First-principles data

Ba2As (space group Fm-3m); rev-vdW-DF2; volume 39 Å³/atom; vs observed: Ba2As (I4/mmm): volume 38.07 Å³/atom (diffraction)
YCuP (space group P-6m2); DFT-PBEsol; formation energy -1.1 eV/atom
TiRh5 (space group Cmmm); DFT-HSE06; bulk modulus 268 GPa
MnGaAl (space group P42/mmc); DFT-r2SCAN (remark: doubtful); bulk modulus 95 GPa
Rb2HgSiSe4 (space group I-42m); HISS; bulk modulus 22 GPa
Sc2S3 (space group R-3), external pressure of 1 GPa; AM05; volume 21 Å³/atom
BaAs2Sb (space group C2/m); HISS; volume 31 Å³/atom
ScInZr2C4 (space group Cmmm), on the lattice of ScInZr2N4; rMS-RPBEl; density of states within about 0.2 eV of the Fermi level 0.493 states/eV per atom
CaFe2Al3 (space group P4/mmm); r²SCAN+SOC; net magnetic moment 0.8 μB/atom
Rb2PbAs2 (space group Ibam); DFT-PBEsol; transverse speed of sound in a polycrystal 1.105 km/s; elastic Debye temperature 110.7 K
Mg2GeTe4 (space group I-42m); MACE-MPA-0 (machine-learned potential); shear modulus (Hill average) 9.18 GPa; Young's modulus (Hill average) 24.11 GPa; elastic constant C11 32.46 GPa; elastic constant C12 12.03 GPa; elastic constant C13 19.42 GPa; elastic constant C33 27.58 GPa
CoNiCu10 (space group C2/m); EAM (force field); volume 12 Å³/atom
Al7In (space group Fm-3m); PET-OMAD-S (machine-learned potential); formation energy 0.1 eV/atom
CsKPdCl4 (space group Pmmm), (001)-plane biaxial strain: -1.5%; DFT-PBEsol; lowest optical phonon at the zone centre (negative if imaginary) 56.69 cm⁻¹; mean electronic relative permittivity 2.809; long-wavelength refractive index (mean over directions) 1.676
Sc3FeO (space group Pm-3m), -0.5% biaxial strain in the (111) plane; DFT-PBEsol; net magnetic moment 0.2 μB/atom
ZnZrO3 (space group R-3); SevenNet-0 (machine-learned potential); bulk modulus 152 GPa
InB4P5 (space group Imm2); DFT-HSE06 (remark: doubtful); theoretical band gap 0.3 eV
CaScLiS3 (space group C2/m); DFT-HSE06; theoretical smallest direct gap 2.527 eV
ZrIrIn5 (space group P4/mmm); r²SCAN+SOC; volume 22 Å³/atom
In4AlSb5 (space group I-4m2); PET-OMat-S (machine-learned potential); shear modulus (Hill average) 18.96 GPa; Young's modulus (Hill average) 49.22 GPa; elastic constant C11 70.21 GPa; elastic constant C12 19.97 GPa; elastic constant C13 32.24 GPa; elastic constant C33 56.59 GPa
TiNiCuAl (space group F-43m), (001)-plane biaxial strain: -0.5%; MACE-MPA-0 (machine-learned potential); lowest optical phonon at the zone centre (negative if imaginary) 118.8 cm⁻¹
LuTaO4 (space group C2/m); PET-OMat-S+D3(BJ) (machine-learned potential); lowest optical phonon at the zone centre (negative if imaginary) 57.16 cm⁻¹; mean lattice thermal conductivity at 300 K 7.138 W/(m K); mean lattice thermal conductivity at 300 K with a single isotope of each element 7.142 W/(m K)
Hf2Ni2AlSb (space group I-42d); DFT-r2SCAN; mean electron effective mass 0.57 m_e
In2Al2AsSb3 (space group P-4m2); PBE0; theoretical smallest direct gap 1.508 eV